Simulation summary

Sr5OSe4 (I4/mmm, tetragonal)
functional: DFT (PBEsol)
average volume per atom: 28 Å^3/atom

hexagonal Ta2N (P-31m, trigonal), +2.4% [0001] uniaxial strain, lateral dimensions fixed
functional: DFT (PBE)
remark: doubtful
energy relative to the unstrained structure: 10.31 meV/atom

InSb-I
functional: DFT (PBE)
isotropic shear modulus μ (Hill approximation): 19.08 GPa
Young's modulus E in the Hill approximation: 48.79 GPa
C11: 53.67 GPa
C12: 28.18 GPa
C44: 25.01 GPa
Voigt-Reuss-Hill Poisson ratio ν_VRH: 0.278
measured: shear modulus 22.1 GPa (isotropic average of measured elastic constants), Young's modulus 61.9 GPa (zincblende, isotropic polycrystal average), C11 67.2 GPa (single crystal, 298 K, adiabatic), C12 36.7 GPa (single crystal, 298 K, adiabatic), C44 30.2 GPa (cubic ZnS structure), Poisson's ratio 0.298 (isotropic average of measured elastic constants)

Sn5Ge4Si (R3m, rhombohedral)
functional: DFT (PBEsol)
remark: doubtful
average DOS within approximately ±0.2 eV of the Fermi level: 0.079 states/eV per atom